DFT (PBE) predicts that GeHf2O6 (C222) (+1% biaxial strain in the (100) plane) (remark: without LO-TO splitting) has a highest zone-center phonon frequency of 948 cm⁻¹.
DFT (PBEsol) predicts that Mg₂CdZnO₄ (P3m1) (strained +6.75% in shear between [11̄00] and [0001]) has a lowest optical phonon at the zone centre (negative if imaginary) of 53.78 cm⁻¹.
TPSS predicts that Ba2SnPbO6 (P4/mmm) has a calculated band gap of 0.0 eV.
DFT (PBEsol) gives InPb4Te5 (I4/mmm) (-3% uniaxial strain along [100]) a volume of 32 Å³ per atom.
PBE+D3(BJ) gives W₄S₅Se₃ (P3m1) ((0001) plane strained biaxially by -3%, remaining dimensions unchanged) a mean distance to the nearest neighbour of 2.423 Å, a shortest distance from W to its first shell of neighbours of 2.390 Å and a longest distance from W to its first shell of neighbours of 2.514 Å.
MACE-MPA-0 (machine-learned potential) gives Au₂CuInSn₄ (P2/m) (remark: without LO-TO splitting) a highest zone-center phonon frequency of 166 cm⁻¹.
When SnO2 (Pbcn) is measured, the band gap is 3.74 eV (film, optical transmission). GW (G₀W₀@PBE) predicts that columbite-type SnO₂ (uniaxially strained by -2.25% along [100]) has a calculated smallest direct gap of 2.760 eV.
r2SCAN+rVV10 gives AlPN₂ (P6̄m2) a density of states within about 0.2 eV of the Fermi level of 0.366 states/eV per atom and a mean Fermi velocity of 5.158 10⁵ m/s.
DFT (PBEsol) predicts that Nb₂AsP (Cc) (biaxial ε_∥ = -1.6%, (001) plane) has a volume of 16 Å³ per atom.
PBE+U gives SrLa₂Co₂O₇ (Cm) a net magnetic moment of 0.5 μB per atom.
DFT (PBE) gives CaCu5O6 (P3m1) a density of 4.965 g/cm³, a mean distance to the nearest neighbour of 1.983 Å, a lattice constant a of 3.307 Å, a lattice constant c of 16.03 Å and a mean distance from the Ca site to its 4 nearest neighbours of 2.174 Å.
PW91 gives MgCdZn2O4 (Cm) (-1.5% uniaxial strain along [010]) an energy relative to the unstrained cell of 0.946 meV/atom and a uniaxial stress, positive in tension of -1.388 GPa.
LAK gives Ir₂PtPdSi₄ (Pm) (biaxial ε_∥ = +1.6%, (001) plane) a density of states within about 0.2 eV of the Fermi level of 0.153 states/eV per atom, an energy relative to the unstrained cell of 7.268 meV/atom and a mean in-plane stress, positive in tension of 4.820 GPa.
DFT (LDA) predicts that W₄MoC₅ (Cm) (remark: doubtful: it includes the strain energy of another functional's geometry) has a formation energy of -0.2 eV per atom.
DFT (LDA) predicts that α-Ga (uniaxially strained by +1% along [010]) has a density of states within about 0.2 eV of the Fermi level of 0.206 states/eV per atom, a mean Fermi velocity of 8.199 10⁵ m/s, an energy relative to the unstrained cell of 0.625 meV/atom and a uniaxial stress, positive in tension of 1.217 GPa.
MACE-MPA-0+D3(BJ) (machine-learned potential) predicts that In7N2P3As2 (Cm) has a lowest optical phonon at the zone centre (negative if imaginary) of 45.25 cm⁻¹.